Computed values

Q: What does r²SCAN give for Y2TaCo2 in Immm (-1.5% biaxial strain in the (001) plane)?
A: The calculated band gap E_g is 0.00 eV.

Q: What does WC give for the scandium gallium yttrium nitride ScGa2YN4 in No. 25 (remark: doubtful: it includes the strain energy of another functional's geometry)?
A: The formation energy from the elements is -1.00 eV/atom.

Q: What does mTASK give for FeCo5Ga4 in P4/mmm?
A: The magnetic moment is 0.63 μB per atom.

Task: estimate the rev-vdW-DF2 result for In2Ge2O5 in No. 164.
Answer: optical constant k at λ = 193 nm 1.429

Q: What does rMS-RPBEl give for Fe (elemental iron) in No. 225 (+1% uniaxial strain along [111]) (remark: doubtful)?
A: The mean atomic volume is 12.0 Å3/atom.
Measurements on unstrained Fe (Fm-3m) find a volume of 11.58 Å³/atom (diffraction).

Q: What does GGA-PBEsol give for CoAgBi6 in R-3?
A: The density is 11.01 g/cc, the average nearest-neighbor distance is 2.627 Å, the lattice parameter a is 6.663 Å, the c is 16.72 Å and the mean distance between the Bi site and its first-shell neighbors is 2.587 Å.

Q: What does HSE06+D3(BJ) give for ErSeI in No. 59 (remark: not the ground state; doubtful)?
A: The calculated band gap E_g is 2.84 eV.

Q: What does r²SCAN give for Ti3Cu4SiGe in No. 190?
A: The density is 6.676 g/cc, the average nearest-neighbor distance is 2.417 Å, the lattice parameter a is 6.115 Å and the c is 7.657 Å.

Q: What does mBEEF give for elpasolite cesium sodium scandium chloride (+2% biaxial strain in the (001) plane, other dimensions held) (remark: doubtful: the result may have an error that comes from the set-up or the analysis)?
A: The electron effective mass m* is 4.41 m_0.

Q: What does r²SCAN give for a sheet of TiSnSSe3?
A: The calculated band gap E_g is 0.00 eV.

Q: What does WC give for the Sr-Mg-Hg compound SrMg2Hg2 in No. 139?
A: The calculated band gap E_g is 0.00 eV.

Task: estimate the GGA-PBEsol result for W5Mo7 in P2/m (+1% biaxial strain in the (001) plane).
Answer: power reflection coefficient at 589 nm 59.18 %, optical constant k at λ = 589 nm 3.762, index of refraction at 193 nm 0.923 and optical constant k at λ = 193 nm 3.318

Task: estimate the PET-OMat-S (machine-learned potential) result for kyanite (Al2SiO5) in P-1.
Answer: mean atomic volume 9.5 Å3/atom
As measured, it has a volume of 9.19 Å³/atom (diffraction).

Task: estimate the PBEsol+SOC result for Mn4P2O9 in No. 62.
Answer: largest atomic spin magnetic moment 4.470 μB and maximum absolute m_orb over all atomic sites 0.001 μB

Q: What does HSE06 give for HfTi2Al2N5 in R-3m?
A: The mean atomic volume is 9.4 Å3/atom.

Task: estimate the SevenNet-0 (machine-learned potential) result for the Ag-Cu compound Ag7Cu in No. 225 (remark: without LO-TO splitting).
Answer: highest-frequency Γ mode without LO–TO splitting 173 cm-1

Q: What does TM give for the titanium silver fluoride TiAgF6 in No. 2?
A: The directionally averaged hole effective mass (harmonic mean) is 2.150 m_0 and the largest atomic spin magnetic moment is 0.623 μB.

Task: estimate the GGA-PBEsol result for Mo3Sb in Pm-3n.
Answer: calculated band gap E_g 0.00 eV

Q: What does PET-OMat-S (machine-learned potential) give for Cu3Au-type VPt3?
A: The mean atomic volume is 15.0 Å3/atom.
Measurements on VPt3 (Pm-3m) find a volume of 14.49 Å³/atom (diffraction).

Task: estimate the HSE06 result for H4NiO2I2 in Pmna (at 2.5 GPa) (remark: doubtful).
Answer: index of refraction at 193 nm 2.193

Task: estimate the HSE06 result for Mn4Co5 in I4/mmm (+2.4% uniaxial strain along [100]).
Answer: magnetic moment 2.64 μB per atom

Task: estimate the GGA-PBEsol result for the barium strontium tin oxide Ba2SrSn2O7 in No. 139.
Answer: electron effective mass m* 0.35 m_0

Task: estimate the SevenNet-l3i5 (machine-learned potential) result for the Co-Pd-Fe compound Co5PdFe2 in No. 160.
Answer: elastic stiffness constant C44 47.46 GPa, Voigt-Reuss-Hill Poisson ratio ν_VRH 0.313, v_L (polycrystal) 5.105 km s⁻¹, S-wave velocity of the polycrystalline material 2.663 km s⁻¹ and θ_D^el 389.7 K

Task: estimate the r²SCAN result for the strontium lead molybdenum oxide SrPbMo2O8 in No. 82 (+1.6% uniaxial strain along [001]).
Answer: mean atomic volume 14.9 Å3/atom